First-principles data

HSE06@PBE gives Ca2SbPO6 [Fm-3m] (at 4 GPa) a calculated direct gap E_g,dir of 4.149 eV.
HSE06@PBE predicts that BeZnSTe [Cm] has a calculated direct gap E_g,dir of 2.665 eV.
Experimentally, SrHfO3 (Pnma) has a band gap of 6.1 eV (film, spectroscopic ellipsometry). vdW-DF-cx+U predicts that SrHfO3 [R3m] (remark: doubtful) has a calculated direct gap E_g,dir of 4.046 eV.
HSE06+D3(BJ) predicts that PbGeC2 [P-4m2] (at the lattice parameters of PbSiC2) has a calculated direct gap E_g,dir of 1.810 eV.
HSE06@PBE gives Ga3B3N5As [Cm] (+1.6% [100] uniaxial strain) a calculated direct gap E_g,dir of 1.414 eV.
In the lab, unstrained CrSi2 (P6222) shows a smallest direct gap of 0.67 eV (optical absorption). HSE06 predicts that CrSi2 [P6422] (-0.75% biaxial strain in the (0001) plane) has a calculated direct gap E_g,dir of 1.632 eV.
PBE0 gives copper indium gallium oxide (Cu2InGaO4) [P-3m1] ((0001)-plane biaxial strain: -1.2%) a calculated direct gap E_g,dir of 3.590 eV.
HSE06@PBE predicts that thallium gallium telluride (TlGaTe2) [I4/mcm] (-1.5% [001] uniaxial strain) has a calculated direct gap E_g,dir of 0.583 eV.
Experiment gives CsI (Pm-3m) a band gap of 6.37 eV. GW (G0W0@LDA) gives CsCl-type CsI [Pm-3m] a calculated direct gap E_g,dir of 5.589 eV.
Measurements on unstrained HfO2 (monoclinic, P21/c) find a smallest direct gap of 5.61 eV (powder, 300 K, diffuse reflectance). PBE gives t-HfO2 (+1.6% biaxial strain in (001), no Poisson relaxation) a calculated direct gap E_g,dir of 4.426 eV.
Measurements on unstrained ZnTe (F-43m) find a band gap of 2.26 eV (bulk). BLYP+D3 predicts that zinc telluride (ZnTe) ((001)-plane biaxial strain: +1.2%) has a calculated direct gap E_g,dir of 0.958 eV.
HSE06 predicts that CuC5N3H4S [P21] (at 6 gigapascals) has a calculated direct gap E_g,dir of 2.348 eV.